With PET-OMAD-S (machine-learned potential), we obtain for HfZr2Ti3N6 in C2/m (remark: without LO-TO splitting) a maximum zone-center phonon frequency (no LO-TO splitting) of 638 cm^-1.
Calculations on a sheet of Sn3GeO4 with BLYP (remark: doubtful: it includes the strain energy of another functional's geometry) yield an enthalpy of mixing from the two-dimensional end members SnO and GeO of the same structure type of 37.10 meV atom⁻¹.
With r²SCAN, we obtain for a (0001)-oriented surface of scandium oxide in R-3c (7.2 Å film) a calculated band-gap energy of 5.37 eV. In experiments on bulk Sc2O3 (cubic, Ia-3), the band gap is 6.0 eV.
Calculations on the neutral Al vacancy (site 3 of 4) in Ag2CuAl9 in P4/mmm (24-atom cell) with r²SCAN (remark: doubtful) yield a density of states N(E) averaged over approximately EF ± 0.4 eV of 0.344 states/eV per atom.
With LDA, we obtain for a (110)-oriented surface of CuAl4 in Immm (9.0 Å film) a calculated band-gap energy of 0.00 eV.
Calculations on a (110)-oriented surface of zinc-blende Si0.5Ge0.5 in F-43m (9.8 Å film, hydrogen-capped) with GGA-PBEsol yield a CBM depth below vacuum of 3.49 eV.
Calculations on the neutral Cl vacancy (next to 1 Cd and 2 Zn) in ordered Zn0.75Cd0.25Cl2 in R-3m (24-atom cell) with LDA (remark: doubtful: a missing or small moment may come from starting with too little spin, or none) yield a total spin moment per cell of 0.000 μ_B and a largest on-site spin moment of 0.000 μ_B.
With GGA-PBEsol, we obtain for a (100)-oriented surface of thallium gallium telluride in I4/mcm (12.5 Å film) an ionisation energy of 5.14 eV.
With GFN1-xTB (tight binding), we obtain for WMoS2Se2 in P-6m2 a calculated largest Eg near the Fermi energy of 1.357 eV and a calculated HOMO-LUMO energy gap ΔEHL of 1.357 eV. Experiment gives WMoS2Se2 (alloy, P63/mmc) an optical gap of 1.74 eV (nanostructure, UV-Vis absorbance).
Calculations on NbRuAl2 in I-4m2 with WC yield a density of states N(E) averaged over approximately EF ± 0.4 eV of 0.527 states/eV per atom.
Calculations on ordered Sb2S1.5Se1.5 in Pmn2_1 with LDA yield a CBM effective mass of 0.37 mₑ.
With revPBE+D3(BJ), we obtain for AlGaAs2 in Cm (remark: doubtful: it includes the strain energy of another functional's geometry) an enthalpy of mixing ΔH_mix from the P63mc end members GaAs and AlAs of 3.257 meV atom⁻¹.
Calculations on a sheet of CdTiBr6 with r²SCAN (remark: doubtful: it includes the strain energy of another functional's geometry) yield an E_f of -1.35 eV atom⁻¹.
With MEAM (force field), we obtain for Fe3CoNi2 in C2/m (remark: doubtful: it relaxed to a cell whose proportions differ from the given one's by over 8%) a VRH shear modulus G of 59.55 GPa, a VRH Young's modulus of 161.8 GPa, a VRH Poisson's ratio of 0.359, a polycrystalline longitudinal elastic wave velocity vl of 5.714 km/s, a transverse elastic wave velocity in the polycrystal of 2.683 km/s and an elastic-constant Debye temperature TD of 398.3 K.
Calculations on a (11-20)-oriented surface of ordered Ge0.75Si0.25 in P3m1 (9.9 Å film, hydrogen-capped) with HSE yield a calculated direct band gap of 2.087 eV.
Calculations on the neutral N vacancy (site 8 of 8) in ordered Ge0.5Si2.5N4 in Pm (28-atom cell) with GGA-PBEsol (remark: doubtful) yield a total spin moment per cell of 0.500 μ_B and a largest on-site spin moment of 0.137 μ_B.
Calculations on a (100)-oriented surface of lithium cobalt phosphate in I-4 (4.8 Å film) with WC yield a CBM depth below vacuum of 4.85 eV.
With GGA-PBE, we obtain for a (001) thin film of hafnium carbide (about 12 Å thick) a density of states N(E) averaged over approximately EF ± 0.2 eV of 0.145 states/eV per atom.
With GGA-PBEsol, we obtain for Sn3Ge3SeS2Te3 in Cm a transverse elastic wave velocity in the polycrystal of 2.185 km/s and an elastic-constant Debye temperature TD of 244.7 K.
With r²SCAN, we obtain for a (10-10)-oriented surface of PbCdTe2 in R-3m (5.2 Å film) (remark: doubtful: it includes the strain energy of another functional's geometry) a surface energy σ of 0.28 J/m^2.
With PET-MAD-S 1.6 (machine-learned potential), we obtain for half-Heusler HfPtGe an incompressibility of 155 GPa.
With PBE+D3(BJ), we obtain for LaY3O4I4 in I4mm a calculated band-gap energy of 3.40 eV.
Calculations on Co2Ni2Cu in R-3m with EAM (force field) yield a VRH shear modulus G of 71.42 GPa, a VRH Young's modulus of 187.2 GPa, an elastic stiffness c11 of 289.5 GPa, an elastic stiffness c12 of 117.9 GPa, an elastic stiffness c13 of 91.03 GPa and an elastic stiffness c33 of 304.5 GPa.
With PBE+D3(BJ), we obtain for a neutral Li interstitial in β-Ge3N4 in P63/m (28-atom cell, N-rich) (remark: doubtful: it includes the strain energy of another functional's geometry) an E_form of 0.56 eV.
Calculations on a (100)-oriented surface of ordered Hf0.5Ti0.5O2 in P-42_1m (9.5 Å film) with GGA-PBE yield an ionisation energy of 7.53 eV.
Calculations on the neutral Sn vacancy (site 2 of 3) in ordered Sn0.5Si0.5C in P3m1 (36-atom cell, from the pure elements) with GGA-PBEsol yield an E_form of 5.92 eV.
Calculations on ordered In0.5Ga0.5N in R3m with GGA-PBE yield a length of lattice vector a of 3.394 Å and a cell parameter along the c axis of 16.73 Å.
With optB86b-vdW, we obtain for a (100)-oriented surface of ordered ZnS0.8Te0.2 in I-4m2 (7.8 Å film) a calculated band-gap energy of 1.38 eV.
With r2SCAN+D4, we obtain for neutral H in an interstitial position in dhcp aluminum in P6_3/mmc (48-atom cell, from the pure elements) an E_form of 0.78 eV.
With PBE+D3(BJ), we obtain for a free-standing 2D crystal of NbMoS4 in Cm (1 layer) a mean nearest-neighbor separation of 2.427 Å, a height difference Δz between the highest and lowest atoms of 3.174 Å, a length of lattice vector a of 3.231 Å and a b of 11.21 Å.
With PBEsol+D3(BJ), we obtain for the neutral Cd vacancy (site 2 of 3) in Cd3Al2SnO8 in Cm (28-atom cell, from the pure elements) (remark: doubtful: it includes the strain energy of another functional's geometry) an E_form of 5.47 eV.
With r²SCAN, we obtain for YTh3 in Pm-3m a volume of 32.3 Å3/atom.